Q: What does HISS give for the NaCuZrTe<sub>3</sub> (100) surface (space group Pnma, No. 62) (thickness t = 14.7 Å)?
A: The theoretical E<sub>g</sub>^dir is 0.757 eV.

Task: estimate the hybrid DFT (HSE06) result for GeO2 (space group C2/m).
Answer: theoretical E<sub>g</sub>^dir 4.445 eV
Experiment gives GeO2 (rutile, P42/mnm) a band gap of 4.68 eV (10 K, optical absorption).

Task: estimate the HISS+SOC result for the (100) surface of ZrTaN3 (space group Pnma) (11.4 Å film).
Answer: theoretical E<sub>g</sub>^dir 1.526 eV

Q: What does AM05 give for Mg<sub>2</sub>CdZn<sub>2</sub>Te<sub>5</sub> (space group I-4m2, No. 119)?
A: The theoretical E<sub>g</sub>^dir is 1.462 eV.

Q: What does hybrid DFT (HSE06) give for the FeSeS (010) surface (space group P2<sub>1</sub>/c, No. 14) (thickness t = 8.3 Å)?
A: The theoretical E<sub>g</sub>^dir is 2.037 eV.

Task: estimate the LAK result for Tl5BiSe4 (space group C2/m).
Answer: theoretical E<sub>g</sub>^dir 0.939 eV

Task: estimate the hybrid DFT (HSE06) result for the SrYAgSSe<sub>2</sub> (110) surface (space group Cmcm, No. 63) (thickness t = 11.8 Å).
Answer: theoretical E<sub>g</sub>^dir 2.706 eV

Task: estimate the DFT (r2SCAN) result for the (11-20) surface of Mg2STe (space group R3m) (8.5 Å film).
Answer: theoretical E<sub>g</sub>^dir 3.008 eV

Q: What does HISS give for the Cs<sub>2</sub>BaSn<sub>2</sub>S<sub>4</sub> (010) surface (space group C2/m, No. 12) (thickness t = 6.2 Å)?
A: The theoretical E<sub>g</sub>^dir is 2.621 eV.

Task: estimate the WC result for a slab cut parallel to the (11-20) plane of SrIn<sub>2</sub>SnO<sub>6</sub> (~11 Å thick, indexed on the ordered crystal's axes, outermost O replaced by S).
Answer: theoretical E<sub>g</sub>^dir 1.638 eV

Q: What does hybrid DFT (HSE06) give for Ba<sub>2</sub>PbF<sub>6</sub> (space group Immm, No. 71)?
A: The theoretical E<sub>g</sub>^dir is 6.772 eV.

Q: What does BLYP give for the (010) surface of BiInSe3 (space group Pnma) (6.1 Å film)?
A: The theoretical E<sub>g</sub>^dir is 1.561 eV.

Q: What does r²SCAN+rVV10 give for the MgAg<sub>2</sub>GeS<sub>4</sub> (100) surface (space group I-4, No. 82) (thickness t = 11.3 Å)?
A: The theoretical E<sub>g</sub>^dir is 1.882 eV.

Q: What does hybrid DFT (HSE06) give for the ordered Rb<sub>0.5</sub>K<sub>0.5</sub>Au (010) surface (space group Amm2, No. 38) (thickness t = 4.7 Å)?
A: The theoretical E<sub>g</sub>^dir is 0.420 eV.

Q: What does HSE06+D3 give for a nanosheet of TiP<sub>2</sub>O<sub>6</sub>F<sub>2</sub> (space group P-3, No. 147) (1L)?
A: The theoretical E<sub>g</sub>^dir is 5.018 eV.

Q: What does DFT (PBEsol) give for the Ga<sub>3</sub>AlBAs<sub>5</sub> (100) surface (space group Imm2, No. 44) (thickness t = 3.8 Å)?
A: The theoretical E<sub>g</sub>^dir is 1.131 eV.

Q: What does hybrid DFT (HSE06) give for SrSn2Se3 (space group P-3m1)?
A: The theoretical E<sub>g</sub>^dir is 0.757 eV and the reciprocal of the direction-averaged inverse hole effective mass is 0.208 m_0.

Task: estimate the sX-LDA result for Cd<sub>4</sub>ZnSe<sub>2</sub>Te<sub>3</sub> (space group Imm2, No. 44).
Answer: theoretical E<sub>g</sub>^dir 1.080 eV

Q: What does HSE12s give for the ordered CdS<sub>0.2</sub>Te<sub>0.8</sub> (100) surface (space group I-4m2, No. 119) (thickness t = 6.8 Å)?
A: The theoretical E<sub>g</sub>^dir is 1.952 eV.

Task: estimate the HISS+SOC result for the In<sub>3</sub>P<sub>2</sub>Sb (110) surface (space group Cmc2<sub>1</sub>, No. 36) (thickness t = 12.7 Å).
Answer: theoretical E<sub>g</sub>^dir 1.768 eV

Q: What does HISS give for a sheet of Hf4ZrS4Se6 (space group Cm) (1 layer)?
A: The theoretical E<sub>g</sub>^dir is 1.827 eV.

Task: estimate the DFT (PBEsol) result for the Hg<sub>2</sub>Zn<sub>3</sub>Se<sub>4</sub>Te (010) surface (space group R3m, No. 160) (thickness t = 4.2 Å).
Answer: theoretical E<sub>g</sub>^dir 1.652 eV

Q: What does HISS give for Nb<sub>3</sub>TeCl<sub>7</sub> (space group P-3m1, No. 164)?
A: The theoretical E<sub>g</sub>^dir is 1.977 eV and the reciprocal of the direction-averaged inverse hole effective mass is 2.571 m_0.

Q: What does hybrid DFT (HSE06) give for MgCd<sub>2</sub>O<sub>3</sub> (space group Cmc2<sub>1</sub>, No. 36)?
A: The theoretical E<sub>g</sub>^dir is 2.259 eV.

Task: estimate the HSEsol result for LiScPdGe (space group F-43m).
Answer: theoretical E<sub>g</sub>^dir 1.329 eV

Task: estimate the HISS result for the (010) surface of Bi3SbTe6 (space group P21/m) (4.3 Å film).
Answer: theoretical E<sub>g</sub>^dir 1.847 eV

Q: What does hybrid DFT (HSE06) give for the LiLuTe<sub>2</sub> (11-20) surface (space group R-3m, No. 166) (thickness t = 6.3 Å)?
A: The theoretical E<sub>g</sub>^dir is 1.502 eV.

Q: What does MS1 give for La2ScInO6 (space group P21/c)?
A: The theoretical E<sub>g</sub>^dir is 4.204 eV.

Q: What does HSE12 give for the (100) surface of KNa2P (space group Pmmn) (4.9 Å film)?
A: The theoretical E<sub>g</sub>^dir is 1.032 eV.

Task: estimate the HSE12s result for the Ba<sub>4</sub>BiI<sub>5</sub> (100) surface (space group Immm, No. 71) (thickness t = 10.3 Å).
Answer: theoretical E<sub>g</sub>^dir 1.343 eV

Task: estimate the N12-SX result for the ordered Rb<sub>2</sub>Se<sub>0.5</sub>Te<sub>0.5</sub> (11-20) surface (space group R-3m, No. 166) (thickness t = 11.6 Å).
Answer: theoretical E<sub>g</sub>^dir 2.304 eV

Q: What does hybrid DFT (HSE06) give for Al<sub>2</sub>GeTe (space group I-42d, No. 122)?
A: The theoretical E<sub>g</sub>^dir is 1.638 eV and the reciprocal of the direction-averaged inverse hole effective mass is 0.228 m_0.